formula & symmetry & system & functional & remark & result & measured \\
\hline
ordered CdSe$_{0.625}$Te$_{0.375}$ & P3m1 & neutral Se vacancy (V$_{\mathrm{Se}}$) (site 4 of 5), supercell size: 48 atoms & PBEsol & - & calculated largest energy gap near the Fermi level 0.260 eV; calculated HOMO-LUMO energy gap ΔE$_{HL}$ 0.260 eV & - \\
Hf$_{2}$TiGeO$_{8}$ & Pmmm & Zr-for-Ti substitution (Zr$_{\mathrm{Ti}}$), substituted fraction x = 1/4 & CAM-B3LYP & - & calculated largest energy gap near the Fermi level 6.647 eV; calculated HOMO-LUMO energy gap ΔE$_{HL}$ 6.647 eV & - \\
CdHgZn2Te4 & Pmm2 & - & DD-r²SCANH & - & calculated largest energy gap near the Fermi level 1.486 eV; calculated HOMO-LUMO energy gap ΔE$_{HL}$ 1.486 eV & - \\
CuIn$_{3}$P$_{2}$S$_{2}$ & P$\bar{4}$m2 & - & HSE06 & - & calculated largest energy gap near the Fermi level 1.023 eV; calculated HOMO-LUMO energy gap ΔE$_{HL}$ 1.023 eV & - \\
Ca$_{5}$MnSe$_{6}$ & C2/m & As-for-Se substitution (As$_{\mathrm{Se}}$) (site 2 of 2), substituted fraction x = 1/18 & HSE06 & - & calculated largest energy gap near the Fermi level 1.508 eV; calculated HOMO-LUMO energy gap ΔE$_{HL}$ 0.856 eV; net spin magnetisation per cell 14 μB; largest atomic spin magnetic moment 4.561 μB & - \\
Mg2PdO4 & Imma & neutral Mg vacancy (4-fold site), 56-atom cell & HSE06 & doubtful & calculated largest energy gap near the Fermi level 1.266 eV & - \\
BiPO4 & Cmcm & Se substituting for O (site 2 of 2), 3.12% Se & HSE06 & - & calculated largest energy gap near the Fermi level 4.510 eV; calculated HOMO-LUMO energy gap ΔE$_{HL}$ 4.510 eV & undoped BiPO4 (P21/c): band gap = 3.87 eV (powder, diffuse reflectance) \\
CdZn$_{3}$SnO$_{6}$ & R3m & neutral Sn on the Zn site (Sn$_{\mathrm{Zn}}$) (site 2 of 3), supercell size: 33 atoms & HSE06 & - & calculated largest energy gap near the Fermi level 0.762 eV; calculated HOMO-LUMO energy gap ΔE$_{HL}$ 0.762 eV & - \\
wolframite-type InVO4 & P2/c & - & WC & - & calculated largest energy gap near the Fermi level 1.522 eV; calculated HOMO-LUMO energy gap ΔE$_{HL}$ 1.522 eV & - \\
monoclinic Gd$_{2}$O$_{3}$ & - & Ta-for-Gd substitution (Ta$_{\mathrm{Gd}}$) (site 1 of 3), substituted fraction x = 1/12 & PBEsol & - & calculated largest energy gap near the Fermi level 2.539 eV; calculated HOMO-LUMO energy gap ΔE$_{HL}$ 0.091 eV & Gd2O3 (C2/m): optical gap = 5.1 eV (roughly, at an unstated temperature, by electron energy-loss spectroscopy, on a thinned polycrystal) \\
TaS$_{2}$H & R3m & I-for-S substitution (I$_{\mathrm{S}}$) (site 1 of 2), substituted fraction x = 1/14 & HSE06+D3(BJ) & - & calculated largest energy gap near the Fermi level 2.552 eV; calculated HOMO-LUMO energy gap ΔE$_{HL}$ 0.000 eV & - \\
Cs$_{6}$Li$_{9}$S$_{2}$Br$_{13}$ & Cm & near configuration & HISS & - & calculated largest energy gap near the Fermi level 4.311 eV; calculated HOMO-LUMO energy gap ΔE$_{HL}$ 4.311 eV & - \\